DFT results

- alpha-Ce3Al: B3LYP lattice parameter along the a axis 7.289 Å, lattice parameter c 5.492 Å; vs experiment: a = 7, c = 5.42 Å (polycrystal, X-ray diffraction)
- D03 Fe3Ga: optB88-vdW volume per atom 11.8 Å³/atom; vs experiment: Fe3Ga (Pm-3m): volume 12.67 Å³/atom (diffraction)
- Sc2Co (I4/mcm): vdW-DF-cx lattice parameter along the a axis 6.217 Å, lattice parameter c 5.561 Å; vs experiment: a = 6.374, c = 5.616 Å (CuAl2 type)
- TlAsS2 (P2_1/c, monoclinic): LAK volume per atom 29.3 Å³/atom; vs experiment: volume 25.61 Å³/atom (diffraction)
- MgFe2O4 (Imma, orthorhombic): PBE0 Fe spin moment 3.99 μB; vs experiment: MgFe2O4 (spinel, Fd-3m): ordered moment 2.48 μB (for Fe, Fe3+ on octahedral B site, 14 mol% Mg on A sites, neutron diffraction)
- Ni2Mo3O8 (P6_3mc, hexagonal): MS2 Ni spin moment 1.60 μB; vs experiment: ordered moment 1.47 μB (hexagonal, polar honeycomb M2Mo3O8 type, single crystal, for Ni, 2 K, single-crystal neutron diffraction)
- blythite (Mn5Si3O12): PBE0 (remark: in the listed cell's axes, as a mean over any domains of the calculated C2/c structure) elastic stiffness coefficient c11 237 GPa, elastic stiffness coefficient c12 107 GPa, elastic stiffness coefficient c13 107 GPa, elastic stiffness coefficient c33 237 GPa, elastic stiffness coefficient c44 58.0 GPa, elastic stiffness coefficient c66 58.0 GPa
- braunite (Mn7SiO12): SCAN Mn spin moment 4.14 μB